First-principles data

We ran r2SCAN on W4NiGaS8 in F-43m and found that its shear modulus (Hill average) is 44.06 GPa, its Young's modulus (Hill average) is 119.7 GPa, its elastic constant C11 is 187.6 GPa, its elastic constant C12 is 116.7 GPa, its elastic constant C44 is 50.97 GPa and its Poisson's ratio (Hill average) is 0.358.
When MnRh5 in Cmmm is calculated with MACE-MPA-0 (machine-learned potential), the bulk modulus is 236 GPa.
We ran OFR2 on Nb2IrGa3 in R-3m and found that its calculated band gap is 0.00 eV.
We ran SOGGA on Co3Pt8 in C2/m (at the lattice parameters of Co3Ni8) and found that its net magnetic moment is 0.42 μB/atom.
We ran HSE06 on Hg2SnSTeSe in Cmcm and found that its calculated band gap is 0.00 eV.
When C2N4O4Te3 in C2/c (uniaxial strain ε = +3% along [100]) is calculated with rVV10, the calculated band gap is 0.26 eV.
We ran HISS on TiMo2AlC2 in P63/mmc and found that its calculated band gap is 0.00 eV.
We ran PBEsol on Mn5Ni in Pmmm and found that its density of states within about 0.2 eV of the Fermi level is 1.197 states/eV per atom.
When Mg3MnO4 in Pmmm (+0.8% equibiaxial strain in (010)) is calculated with PET-OMat-S (machine-learned potential), the energy relative to the unstrained cell is 1.090 meV/atom and the mean in-plane stress, positive in tension is 2.073 GPa.
When C18H14O2S2 in P-1 is calculated with SCC-DFTB+LJ (tight binding) (remark: doubtful), the hole mass (harmonic mean over directions) is 5.432 m_e.
We ran PBEsol on MnIr2In4 in R-3m (remark: not the ground state) and found that its formation energy is -0.10 eV/atom.
We ran TM on Ca2Ir3As4 in P4mm (-0.75% uniaxial strain along [001]) and found that its volume is 18.5 Å³/atom.
When CsK2MnSe4 in I-42m is calculated with HSE06, the calculated band gap is 1.11 eV.
We ran rev-vdW-DF2 on PSeCl in P21/m and found that its hole mass (harmonic mean over directions) is 1.004 m_e and its median energy of the optical transitions is 3.639 eV.
When ordered Mg0.5Hg0.25Zn0.25Se0.25Te0.75 in P1 is calculated with HSE06, the energy relative to the Pmm2 order is -10.25 meV/atom.
We ran PBEsol on YMnPdGe2 in I-4m2 and found that its volume is 17.4 Å³/atom.
When CaZrSO6 in P312 is calculated with PET-OMat-S (machine-learned potential), the lowest optical phonon at the zone centre (negative if imaginary) is 55.28 cm⁻¹.
When wolframite InTaO4 in P2/c (uniaxial strain ε = -3% along [100]) is calculated with LAK, the volume is 12.3 Å³/atom. In the lab, unstrained InTaO4 (P2/c) shows a volume of 11.98 Å³/atom (diffraction).
When Nb4Pt5Pd in P4/mmm is calculated with r²SCAN+SOC, the density of states within about 0.2 eV of the Fermi level is 0.612 states/eV per atom.
We ran LDA on rock-salt HgSe in Fm-3m and found that its density of states within about 0.2 eV of the Fermi level is 0.551 states/eV per atom and its mean Fermi velocity is 6.651 10⁵ m/s.
We ran HSE06 on Pt2Ni2AgRu3 in I4mm (on the lattice of Pt2Ni2CuRu3) and found that its calculated band gap is 0.00 eV.
We ran HSE06 on SrLuAgSSe2 in Cmcm (at the lattice parameters of SrScAgSSe2) and found that its calculated band gap is 2.24 eV.
When Mn2CoSi3 in Cmmm (+4.5% uniaxial deformation along [100], cell otherwise fixed) is calculated with CHGNet 0.3.0 (machine-learned potential) (remark: doubtful: it relaxed to a cell whose proportions differ from the given one's by over 8%), the energy relative to the unstrained cell is 10.34 meV/atom and the uniaxial stress, positive in tension is 3.946 GPa.
We ran v2-sregTM on SO3 in P21/c (-1% uniaxial strain along [001]) and found that its calculated band gap is 5.69 eV.
When Cu3SbS4 in Amm2 (Ima2 ordering) is calculated with r2SCAN (remark: doubtful: a label or description may not fit the structure that was computed), the formation energy is -0.26 eV/atom. In experiments on Cu3SbS4 (I-42m), the formation enthalpy is -248 kJ/mol (powder, 298 K, EMF).
When Ga4B3As7 in R3m (-2% equibiaxial strain in (0001)) is calculated with PET-OMAD-S+D3(BJ) (machine-learned potential), the volume is 17.6 Å³/atom.
We ran HSE06 on HgMg2S2Te in P3m1 (uniaxial strain ε = +1% along [0001]) and found that its calculated smallest direct gap is 0.360 eV, its energy relative to the unstrained cell is 0.526 meV/atom and its uniaxial stress, positive in tension is 0.662 GPa.
When C20H14S2 in P21/c (under 2 GPa pressure) is calculated with rVV10, the mean electron effective mass is 1.49 m_e.
When tetragonal SrWO4 (uniaxial strain ε = +1.5% along [110]) is calculated with mBJ, the calculated smallest direct gap is 5.495 eV.
We ran r²SCAN0 on SiO2 in Cc (+1.5% biaxial strain in the (001) plane, other dimensions held) and found that its calculated band gap is 8.40 eV. In experiments on unstrained SiO2 (amorphous, fused silica), the band gap is 9.0 eV (298 K).
When SrAg2SiO3Se in P1 is calculated with TASK, the mean electron effective mass is 0.31 m_e.
We ran MACE-MPA-0 (machine-learned potential) on Co4Cu5 in I4/mmm and found that its formation energy is 0.15 eV/atom.